DFT (r2SCAN) run on AgLa3N (#62) finished: bulk modulus = 67 GPa
DFT (PBEsol) run on A15 PtNb3 (#223), dilute-limit Cu incorporation finished: heat of solution of Cu = 0.33 eV, heat of solution of Cu at saturation = 0.34 eV, change of volume by one atom of Cu = -2.5 Å³, excess of the heat at saturation over that from the element = 0.01 eV
the Bethe-Salpeter equation (on r2SCAN's bands) run on Bi2TeO6 (#64), gap: HSE06 finished: binding energy of the lowest singlet exciton by the Bethe-Salpeter equation = 0.223 eV, separation of the lowest singlet from the first that isn't dark = 177 meV, height of the lowest singlet exciton above the lowest triplet = 41.8 meV
DFT (r2SCAN) run on HgTlSe (#14) finished: formation energy = -0.26 eV/atom
hybrid DFT (HSE06) run on defect chalcopyrite zinc gallium telluride (#82) finished: theoretical least direct gap = 1.98 eV, theoretical band gap with spin-orbit coupling = 1.51 eV; vs measured: band gap = 1.35 eV (defect chalcopyrite, 298 K, structure assignment uncertain)
DFT (r2SCAN) run on GaTi6C (#148), C_i finished: binding energy of one added C atom = 1.11 eV, volume that one added C atom takes up = 6.2 Å³, change of the cell's net moment with one C atom added = -7.56 μB
r2SCAN+rVV10 run on Sr3Zn (P4/mmm) finished: net magnetic moment = 0.00 μB/atom
r2SCAN+rVV10 run on orthorhombic germanium monosulfide(001) surface (#62) finished: surface energy = 0.36 J/m2
DFT (r2SCAN) run on Sr4In2N (I41/amd) finished: net magnetic moment = 0.00 μB/atom
DFT (r2SCAN) run on InCd2LiS4 (#8) finished: net magnetic moment = 0.00 μB/atom
DFT (r2SCAN) run on SnRu(100) surface (#221) finished: surface energy = 1.34 J/m2
DFT (r2SCAN) run on Y4TeS3 (#194) finished: shear modulus = 46 GPa, Young's modulus = 118 GPa
r2SCAN+rVV10 run on Zn3Te2Se (#44) finished: net magnetic moment = 0.00 μB/atom
DFT (r2SCAN) run on Ni9Li13O22 (#2) (remark: the magnetic order is undecided) finished: net magnetic moment = 0.11 μB/atom
DFT (r2SCAN) run on Sc20O19(120) surface (#87) (remark: on (120), next to Sc) finished: barrier to splitting adsorbed CH4 in r2SCAN = 0.96 eV, barrier to splitting gaseous CH4 in r2SCAN = 0.81 eV, energy of CH4's fragments side by side in r2SCAN = -1.03 eV, transition-state energy for splitting CH4 in r2SCAN = 0.81 eV
r2SCAN+rVV10 run on YSiI (#164) finished: volume = 27.4 Å³/atom
DFT (r2SCAN) run on Hf5BN4 (#87) finished: formation energy = -1.72 eV/atom
hybrid DFT (HSE06) run on WTi3Bi6O18 (#1) finished: theoretical least direct gap = 3.75 eV, theoretical band gap with spin-orbit coupling = 3.51 eV
DFT (r2SCAN) run on In5Pd2Sr(103) surface (#71) finished: surface energy = 0.69 J/m2
DFT (r2SCAN) run on SrBi3 (Pm-3m) finished: bulk modulus = 46 GPa
DFT (r2SCAN) run on AlGaSb2 (#160) finished: electronic permittivity by r2SCAN = 12.50
RPBE run on ZnRu2Nb(110) surface (#123) finished: adsorption energy of H by RPBE = -0.73 eV
DFT (r2SCAN) run on Ti2CSb(10-13) surface (#194) finished: surface energy = 1.38 J/m2
DFT (r2SCAN) run on Ti4PbCa3O12 (#6) finished: bulk modulus = 150 GPa
r2SCAN+rVV10 run on Al2InAu6 (#15) finished: shear modulus = 24 GPa, Young's modulus = 67 GPa
r2SCAN+rVV10 run on In2Te2Se (#9) finished: volume = 33.5 Å³/atom
DFT (r2SCAN) run on Nb2Co12P7 (P-6) finished: energy of the cheapest swap of two unlike atoms = 1.71 eV
HSE06, as a correction to r2SCAN+rVV10 run on zinc-blende GaP (F-43m), (110) surface finished: ionisation energy by HSE06 = 5.74 eV, electron affinity by HSE06 = 3.49 eV; vs measured: ionisation energy = 6.01 eV ((110) face), electron affinity = 3.45 eV (single crystal, (110) face, cleaved surface, approximate preliminary value, photoemission)
r2SCAN+U run on Mo4(P4O13)(PO4)(P2O7) (P-1) finished: free energy of adsorbed OH = -0.37 eV, overpotential of oxygen evolution = 1.34 V, free energy of the step from OH to O = 0.27 eV, distance from 1.6 eV of the free energy of the step from OH to O = 1.33 eV
DFT (r2SCAN) run on natisite-type lithium vanadyl silicate finished: theoretical band gap = 1.70 eV
r2SCAN+rVV10 run on UMoO6 (P21/c), (110) surface (remark: about 0.9 eV less on a face of like energy) finished: semilocal electron affinity = 6.27 eV, semilocal ionisation energy = 8.79 eV
DFT (r2SCAN) run on HgPd5P (#123) finished: formation energy = -0.41 eV/atom